Computed values

PBEsol on HSE06 bands + SOC predicts that MgZnO2 [R3m] (+1.5% biaxial strain in the (0001) plane) has a mean mobility of electrons over crystal directions at room temperature of 212.4 cm2/V·s, a mean μ_e in the strained plane at room temperature of 217.5 cm2/V·s and an out-of-plane component of the electron mobility μ_n under in-plane strain (300 K) of 202.1 cm2/V·s.
PBEsol on HSE06 bands + SOC predicts that zinc-blende InP [F-43m] (+1.5% biaxial strain in the (111) plane) has a mean mobility of electrons over crystal directions at room temperature of 3945 cm2/V·s, a mean μ_e in the strained plane at room temperature of 3987 cm2/V·s, an out-of-plane component of the electron mobility μ_n under in-plane strain (300 K) of 3863 cm2/V·s, a one-third of the trace of the hole mobility tensor at room temperature of 289.8 cm2/V·s, a μ_h (strain-plane average, 300 K) of 113.7 cm2/V·s and an out-of-plane hole mobility at room temperature (normal to the strain plane) of 642.0 cm2/V·s. As measured, InP (cubic, -43m, F-43m) has an electron mobility of 4600 cm²/(V s) (300 K, undoped). As measured, unstrained InP (cubic, F-43m) has a hole mobility of 150 cm²/(V s) (300 K).
PBEsol on HSE06 bands + SOC predicts that zinc-blende AlP [F-43m] (+2.4% uniaxial strain along [001]) has a mean mobility of electrons over crystal directions at room temperature of 567.2 cm2/V·s, a longitudinal electron mobility (parallel to stress, 300 K) of 719.1 cm2/V·s, a μ_n (⊥ stress, avg., 300 K) of 491.2 cm2/V·s, a one-third of the trace of the hole mobility tensor at room temperature of 148.1 cm2/V·s, a hole mobility parallel to the applied stress at room temperature of 130.2 cm2/V·s and a 300 K mobility of holes averaged over directions perpendicular to the stress of 157.1 cm2/V·s. Experiment gives unstrained AlP (F-43m) an electron mobility of 80 cm²/(V s) (295 K, Hall mobility).
PBEsol on HSE06 bands + SOC gives wurtzite CdSe [P63mc] a mean mobility of electrons over crystal directions at room temperature of 715.0 cm2/V·s, an in-plane (basal) electron mobility at room temperature of 720.5 cm2/V·s, a c-axis electron mobility μ_n (300 K) of 704.0 cm2/V·s, a one-third of the trace of the hole mobility tensor at room temperature of 41.44 cm2/V·s, a hole mobility in the ab plane at room temperature of 45.07 cm2/V·s and an out-of-plane (c-axis) hole mobility at room temperature of 34.17 cm2/V·s. As measured, it has an electron mobility of 650 cm²/(V s) (295 K), an electron mobility of 650 cm²/(V s) (298 K), a hole mobility of 75 cm²/(V s) (single crystal, 298 K, drift mobility, semi-insulating, vapour-grown, transient EBC time-of-flight) and a hole mobility of 50 cm²/(V s) (300 K).
PBEsol on HSE06 bands + SOC predicts that zinc-blende ZnS (at 7.5 GPa) has a mean mobility of electrons over crystal directions at room temperature of 497.4 cm2/V·s and a one-third of the trace of the hole mobility tensor at room temperature of 63.50 cm2/V·s. In the lab, ZnS (cubic, F-43m) at ambient pressure shows a hole mobility of 0.001 m²/(V s) (298 K). In the lab, ZnS (sphalerite, F-43m) at ambient pressure shows an electron mobility of 180 cm²/(V s) (298 K).
PBEsol on HSE06 bands + SOC gives rhombohedral InGaN2 [R-3m] (-3% isotropic strain within the (0001) plane) a mean mobility of electrons over crystal directions at room temperature of 740.2 cm2/V·s, a mean μ_e in the strained plane at room temperature of 717.2 cm2/V·s, an out-of-plane component of the electron mobility μ_n under in-plane strain (300 K) of 786.1 cm2/V·s, a one-third of the trace of the hole mobility tensor at room temperature of 81.36 cm2/V·s and a μ_h (strain-plane average, 300 K) of 105.4 cm2/V·s.
PBEsol on HSE06 bands + SOC predicts that trigonal BaAlGeH [P3m1] (-1% isotropic strain within the (0001) plane) has a mean mobility of electrons over crystal directions at room temperature of 122.6 cm2/V·s, a mean μ_e in the strained plane at room temperature of 160.5 cm2/V·s, an out-of-plane component of the electron mobility μ_n under in-plane strain (300 K) of 46.72 cm2/V·s, a one-third of the trace of the hole mobility tensor at room temperature of 173.2 cm2/V·s, a μ_h (strain-plane average, 300 K) of 220.3 cm2/V·s and an out-of-plane hole mobility at room temperature (normal to the strain plane) of 78.95 cm2/V·s.
PBEsol on HSE06 bands + SOC predicts that ZnSe (uniaxial strain ε = +1% along [111]) has a mean mobility of electrons over crystal directions at room temperature of 790.2 cm2/V·s, a longitudinal electron mobility (parallel to stress, 300 K) of 799.4 cm2/V·s, a μ_n (⊥ stress, avg., 300 K) of 785.6 cm2/V·s, a one-third of the trace of the hole mobility tensor at room temperature of 84.34 cm2/V·s, a hole mobility parallel to the applied stress at room temperature of 49.70 cm2/V·s and a 300 K mobility of holes averaged over directions perpendicular to the stress of 101.7 cm2/V·s. In the lab, unstrained ZnSe (F-43m) shows an electron mobility of 0.053 m²/(V s) (300 K). In the lab, unstrained ZnSe (zincblende, F-43m) shows a hole mobility of 28 cm²/(V s) (300 K, intrinsic).
PBEsol on HSE06 bands + SOC predicts that hexagonal YSeH [P-6m2] (uniaxial strain ε = +1.6% along [11-20]) has a mean mobility of electrons over crystal directions at room temperature of 361.9 cm2/V·s, a longitudinal electron mobility (parallel to stress, 300 K) of 437.1 cm2/V·s, a μ_n (⊥ stress, avg., 300 K) of 324.3 cm2/V·s, a one-third of the trace of the hole mobility tensor at room temperature of 426.7 cm2/V·s, a hole mobility parallel to the applied stress at room temperature of 565.4 cm2/V·s and a 300 K mobility of holes averaged over directions perpendicular to the stress of 357.4 cm2/V·s.
PBEsol on HSE06 bands + SOC predicts that T2-MgAl2C2 [P-3m1] (-1% uniaxial strain along [11-20]) has a mean mobility of electrons over crystal directions at room temperature of 223.8 cm2/V·s, a longitudinal electron mobility (parallel to stress, 300 K) of 216.5 cm2/V·s, a μ_n (⊥ stress, avg., 300 K) of 227.6 cm2/V·s, a one-third of the trace of the hole mobility tensor at room temperature of 57.52 cm2/V·s, a hole mobility parallel to the applied stress at room temperature of 26.59 cm2/V·s and a 300 K mobility of holes averaged over directions perpendicular to the stress of 72.98 cm2/V·s.
PBEsol on HSE06 bands + SOC gives trigonal Zn2STe [P3m1] (+1% isotropic strain within the (0001) plane) a mean mobility of electrons over crystal directions at room temperature of 424.2 cm2/V·s, a mean μ_e in the strained plane at room temperature of 402.7 cm2/V·s, an out-of-plane component of the electron mobility μ_n under in-plane strain (300 K) of 467.1 cm2/V·s, a one-third of the trace of the hole mobility tensor at room temperature of 143.6 cm2/V·s, a μ_h (strain-plane average, 300 K) of 200.5 cm2/V·s and an out-of-plane hole mobility at room temperature (normal to the strain plane) of 29.79 cm2/V·s.
PBEsol on HSE06 bands + SOC predicts that CsAu [Pm-3m] (+0.5% biaxial strain in the (001) plane) has a mean mobility of electrons over crystal directions at room temperature of 164.0 cm2/V·s, a mean μ_e in the strained plane at room temperature of 168.6 cm2/V·s, an out-of-plane component of the electron mobility μ_n under in-plane strain (300 K) of 154.9 cm2/V·s, a one-third of the trace of the hole mobility tensor at room temperature of 372.4 cm2/V·s, a μ_h (strain-plane average, 300 K) of 367.7 cm2/V·s and an out-of-plane hole mobility at room temperature (normal to the strain plane) of 381.7 cm2/V·s.
PBEsol on HSE06 bands + SOC predicts that CuAu-ordered GaAlAs2 [P-4m2] has a mean mobility of electrons over crystal directions at room temperature of 1366 cm2/V·s, an in-plane (basal) electron mobility at room temperature of 1316 cm2/V·s, a c-axis electron mobility μ_n (300 K) of 1467 cm2/V·s, a longitudinal electron mobility (parallel to stress, 300 K) of 1467 cm2/V·s, a μ_n (⊥ stress, avg., 300 K) of 1316 cm2/V·s and a one-third of the trace of the hole mobility tensor at room temperature of 226.4 cm2/V·s.
PBEsol on HSE06 bands + SOC gives tetragonal ScInN2 [P-4m2] (-2% isotropic strain within the (001) plane) a mean mobility of electrons over crystal directions at room temperature of 537.9 cm2/V·s, a mean μ_e in the strained plane at room temperature of 571.3 cm2/V·s, an out-of-plane component of the electron mobility μ_n under in-plane strain (300 K) of 471.2 cm2/V·s, a one-third of the trace of the hole mobility tensor at room temperature of 45.10 cm2/V·s, a μ_h (strain-plane average, 300 K) of 40.12 cm2/V·s and an out-of-plane hole mobility at room temperature (normal to the strain plane) of 55.06 cm2/V·s.
PBEsol on HSE06 bands + SOC predicts that α-MgH2 (applied [001]–[100] shear of +4.5%) has a mean mobility of electrons over crystal directions at room temperature of 108.7 cm2/V·s.
PBEsol on HSE06 bands + SOC gives trigonal SrGaGeH [P3m1] a mean mobility of electrons over crystal directions at room temperature of 219.2 cm2/V·s, an in-plane (basal) electron mobility at room temperature of 294.1 cm2/V·s, a c-axis electron mobility μ_n (300 K) of 69.53 cm2/V·s, a mean μ_e in the strained plane at room temperature of 294.1 cm2/V·s, an out-of-plane component of the electron mobility μ_n under in-plane strain (300 K) of 69.53 cm2/V·s and a one-third of the trace of the hole mobility tensor at room temperature of 359.0 cm2/V·s.
PBEsol on HSE06 bands + SOC gives wurtzite InN [P63mc] (+3% biaxial strain in the (0001) plane) a mean mobility of electrons over crystal directions at room temperature of 5170 cm2/V·s, a mean μ_e in the strained plane at room temperature of 5686 cm2/V·s, an out-of-plane component of the electron mobility μ_n under in-plane strain (300 K) of 4139 cm2/V·s, a one-third of the trace of the hole mobility tensor at room temperature of 83.86 cm2/V·s, a μ_h (strain-plane average, 300 K) of 48.91 cm2/V·s and an out-of-plane hole mobility at room temperature (normal to the strain plane) of 153.7 cm2/V·s. When unstrained InN (wurtzite, P63mc) is measured, the electron mobility is 3200 cm²/(V s) and the hole mobility is 30 cm²/(V s) (300 K).
PBEsol on HSE06 bands + SOC predicts that MgZnSe2 [R-3m] (+1% biaxial strain in the (0001) plane) has a mean mobility of electrons over crystal directions at room temperature of 163.0 cm2/V·s, a mean μ_e in the strained plane at room temperature of 164.0 cm2/V·s, an out-of-plane component of the electron mobility μ_n under in-plane strain (300 K) of 160.9 cm2/V·s, a one-third of the trace of the hole mobility tensor at room temperature of 13.62 cm2/V·s, a μ_h (strain-plane average, 300 K) of 9.055 cm2/V·s and an out-of-plane hole mobility at room temperature (normal to the strain plane) of 22.75 cm2/V·s.
PBEsol on HSE06 bands + SOC predicts that hexagonal LiBC [P63/mmc] (uniaxial strain ε = +0.5% along [1-100]) has a mean mobility of electrons over crystal directions at room temperature of 439.4 cm2/V·s, a longitudinal electron mobility (parallel to stress, 300 K) of 367.0 cm2/V·s, a μ_n (⊥ stress, avg., 300 K) of 475.6 cm2/V·s, a one-third of the trace of the hole mobility tensor at room temperature of 110.5 cm2/V·s, a hole mobility parallel to the applied stress at room temperature of 98.26 cm2/V·s and a 300 K mobility of holes averaged over directions perpendicular to the stress of 116.5 cm2/V·s.
PBEsol on HSE06 bands + SOC predicts that α-alane (AlH3) has a mean mobility of electrons over crystal directions at room temperature of 660.5 cm2/V·s, an in-plane (basal) electron mobility at room temperature of 464.1 cm2/V·s, a c-axis electron mobility μ_n (300 K) of 1053 cm2/V·s, a mean μ_e in the strained plane at room temperature of 464.1 cm2/V·s and an out-of-plane component of the electron mobility μ_n under in-plane strain (300 K) of 1053 cm2/V·s.
PBEsol on HSE06 bands + SOC predicts that BeZnS2 [P3m1] has a mean mobility of electrons over crystal directions at room temperature of 78.50 cm2/V·s, an in-plane (basal) electron mobility at room temperature of 82.73 cm2/V·s, a c-axis electron mobility μ_n (300 K) of 70.05 cm2/V·s, a mean μ_e in the strained plane at room temperature of 82.73 cm2/V·s, an out-of-plane component of the electron mobility μ_n under in-plane strain (300 K) of 70.05 cm2/V·s and a one-third of the trace of the hole mobility tensor at room temperature of 52.52 cm2/V·s.
PBEsol on HSE06 bands + SOC predicts that GaAl2N3 [I4/mmm] (-2.25% biaxial strain in the (100) plane) has a mean mobility of electrons over crystal directions at room temperature of 493.3 cm2/V·s, a mean μ_e in the strained plane at room temperature of 419.1 cm2/V·s, an out-of-plane component of the electron mobility μ_n under in-plane strain (300 K) of 641.6 cm2/V·s, a one-third of the trace of the hole mobility tensor at room temperature of 80.73 cm2/V·s, a μ_h (strain-plane average, 300 K) of 107.6 cm2/V·s and an out-of-plane hole mobility at room temperature (normal to the strain plane) of 27.03 cm2/V·s.
PBEsol on HSE06 bands + SOC predicts that B1 CaSe has a mean mobility of electrons over crystal directions at room temperature of 75.32 cm2/V·s and a one-third of the trace of the hole mobility tensor at room temperature of 45.13 cm2/V·s.
PBEsol on HSE06 bands + SOC predicts that trigonal AgAlS2 [P3m1] (uniaxial strain ε = +1.5% along [0001]) has a mean mobility of electrons over crystal directions at room temperature of 67.38 cm2/V·s, a longitudinal electron mobility (parallel to stress, 300 K) of 69.77 cm2/V·s and a μ_n (⊥ stress, avg., 300 K) of 66.19 cm2/V·s.